- Rb2LiYF6 (space group Fm-3m): r²SCAN density 4.08 g/cm³, cohesive energy 4.85 eV/atom
- Re₃Cu₂Se₆ (space group C2/c, No. 15): r²SCAN formation energy -0.3 eV/atom
- β-Ca₂SiO₄ (space group P2₁/c, No. 14): DD-r2SCANH theoretical band gap 8.5 eV
- Ti₂Hf (space group P6/mmm, No. 191), (112̄0) surface: r²SCAN work function 4.2 eV
- Cd₂Br₃ (space group P3̄m1, No. 164): r2SCAN+rVV10 formation energy -0.9 eV/atom
- Pb₂GaPt₂ (space group P3̄m1, No. 164): r²SCAN formation energy -0.3 eV/atom
- In₃Ni₃La₃H (space group P3, No. 143), non-spin-polarized: r²SCAN theoretical band gap 0.0 eV
- Al₄HoLa (space group F4̄3m, No. 216): r²SCAN volume 21 Å³/atom
- RhV (space group Cmmm, No. 65): r²SCAN formation energy -0.4 eV/atom
- Mo₂CuN₃ (space group P6̄m2, No. 187): r2SCAN+rVV10 net magnetic moment 0.0 μB/atom
- ScI₂ (space group P3̄m1, No. 164): r2SCAN+rVV10 (remark: the magnetic order is undecided) net magnetic moment 0.0 μB/atom
- Pd(100)/NiO/MgO heterostructure under 0.3% compressive strain: PBE+U work function 3.58 eV, ordering energy 90.0 meV, work of separation 0.775 J/m²
- BeBaSi (space group P6₃/mmc, No. 194), (0001) surface: r2SCAN+rVV10 work function 1.7 eV
- ScPrGe (space group I4/mmm, No. 139): r²SCAN formation energy -0.8 eV/atom
- HfRaS₃ (space group Pm3̄m, No. 221), (100) surface: r2SCAN+rVV10 (remark: may be polar) surface energy 0.7 J/m2
- Sr₂O₃ (space group P4/mmm, No. 123): r2SCAN+rVV10 volume 16 Å³/atom
- PtCa₄O₆ (space group C2/m, No. 12): r²SCAN formation energy -2.5 eV/atom
- tetragonal SnBaF₄: r2SCAN+rVV10 density 5.49 g/cm³, energy above competing phases -40 meV/atom, cohesive energy 4.93 eV/atom; vs experiment: density 5.15 g/cm³ (tetragonal, X-ray density)
- GaN: GaN with 3 F added and 1 Ga removed, in charge state +1, structure e987ab: our DFT code (PBEsol) energy from the start -0.24 eV
- perovskite KMgF3 (space group Pm-3m): r²SCAN shear modulus 51 GPa, Young's modulus 127 GPa; vs experiment: shear modulus 48.8 GPa
- AlCrGe (space group Fdd2, No. 43): r²SCAN density 5.71 g/cm³, energy above competing phases 108 meV/atom, cohesive energy 3.70 eV/atom, states at Fermi level 0.40 per eV per atom
- Al₂PtLi (space group Fm3̄m, No. 225): r2SCAN+rVV10 volume 14 Å³/atom; vs experiment: volume 13.44 Å³/atom (diffraction)
- zinc-blende HgSe: GGA-PBE theoretical band gap 0.0 eV; vs experiment: band gap 0.0 eV (zero-gap material)
- layered double perovskite Co₂LaBaO₆: r2SCAN+U net magnetic moment 0.0 μB/atom; vs experiment: saturation moment per atom 0.4 μB (5 K, SQUID magnetometry)
- ZnK₂O₂ (space group Ibam, No. 72): r²SCAN net magnetic moment 0.0 μB/atom
- AlGaN:Si (Al content 30%, Si concentration 10^19 cm⁻³, T_growth = 750 °C, Δμ(N) = −1 eV): VASP (PBEsol, Makov-Payne) log10 of the free electrons per cm³ 19.00, log10 of the cation vacancies per cm³, bound ones included 10.42, supersaturation of the donor -0.128 eV
- ordered Ga₀.₆Al₀.₄P (space group Cmc2₁, No. 36): r²SCAN density 3.41 g/cm³, energy above competing phases 9 meV/atom, cohesive energy 3.87 eV/atom
- cotunnite-type ThO₂, (001) surface: r²SCAN electron affinity by the slab's functional 1.02 eV, ionisation energy by the slab's functional 5.10 eV
- ScAc₂SiAs (space group P4/nmm, No. 129): r²SCAN (remark: the magnetic order is undecided) largest atomic moment 0.55 μB, magnetisation 0.00 T, size of the spin polarisation at Fermi level 0.0 %, lead of parallel spins over the best other order -1 meV per magnetic atom
- KYS2 (space group R-3m): r2SCAN+rVV10 net magnetic moment 0.0 μB/atom
- TiC on 2.1 nm HfO2 and 0.5 nm SiO2, cap plane with 1 Al and 2 Zr, oxygen plane with 3 vacant, contact plane with 4 vacant, second plane with 3 N and 1 O: our DFT code (PBE) threshold voltage 0.611 V, log10 of the gate leakage -5.90 A/cm², channel charge 1.49 10¹²/cm², effective work function 4.81 eV, work of separation 9.52 J/m²
- SrBe2H6 (space group I4/mmm): HSE theoretical band gap 3.7 eV